Calculated properties

compound  symmetry  theory  remark  result  measured
YMn6Sn6 (Y166)  P6/mmm, hexagonal  r2SCAN meta-GGA  the magnetic order is undecided  maximum local magnetic moment 3.73 Bohr magnetons; Js 0.95 T; abs((N_↑ − N_↓)/(N_↑ + N_↓)) at EF 39 %; lowest energy among non-FM spin configurations, referenced to FM 0.0 meV per magnetic atom  ordered moment 2.15 μB (for Mn, roughly, at 2 K, by neutron diffraction)
CuIn3Sb2Te2  P-4m2, tetragonal  HSE06 hybrid DFT  -  calculated min. direct gap 0.49 eV; calculated band gap including spin-orbit coupling 0.25 eV  -
AsIn2Te (101)  P4/mmm, tetragonal  r2SCAN meta-GGA  perhaps lowered by a distortion  γ_surf 0.31 J m⁻²  -
CrLa3N5  I4/mcm, tetragonal  r2SCAN+rVV10  -  formation energy from the elements -1.48 eV/atom  -